Calculated properties

With PBE+D3(BJ), we obtain for zinc metastannate (space group No. 155) a calculated lowest direct bandgap of 1.020 eV. When ZnSnO3 (R-3) is measured, the band gap is 3.7 eV (powder, optical absorption). Calculations on C40 tantalum digermanide (uniaxial [0001] strain of +3%) with PET-OMat-S (machine-learned potential) yield a ΔE vs. the undeformed cell of 10.52 meV per atom and a σ_uniaxial (tensile > 0) of 6.697 GPa. With GGA-PBE, we obtain for δ-AuSn (+4.5% shear, axes [0001] and [11-20]) an electronic density of states near the Fermi level (within about 0.2 eV) of 0.342 states/eV per atom, an average Fermi velocity of 11.28 10⁵ m/s, a ΔE vs. the undeformed cell of 3.482 meV per atom and a τ of 1.087 GPa. With GGA-PBEsol, we obtain for zincblende gallium(III) nitride (+1% equibiaxial strain in (110)) a CBM effective mass of 0.15 mₑ. Experimentally, unstrained GaN (zincblende, F-43m) has an electron mass of 0.15 m_e (band edge). With GW (G0W0 from LDA), we obtain for Al2PAs (space group P-4m2) a calculated band gap of 1.85 eV. Calculations on ordered W0.75Mo0.25O3 (space group No. 25) (-1.6% equibiaxial strain in (001)) with GGA-PBEsol yield a min. optical phonon freq. at Γ (imag. as negative) of -170.3 cm-1. With GGA-PBE, we obtain for NaTlI2 (space group P4/mmm) a ΔH_f of -0.97 eV per atom. Calculations on CeNi5 (space group P6/mmm) (at 12 GPa, started as Imm2) with r²SCAN yield an electronic density of states near the Fermi level (within about 0.4 eV) of 0.939 states/eV per atom, a degree of spin polarisation around E_F of -38.10 % and a maximum local spin moment of 0.362 Bohr magnetons.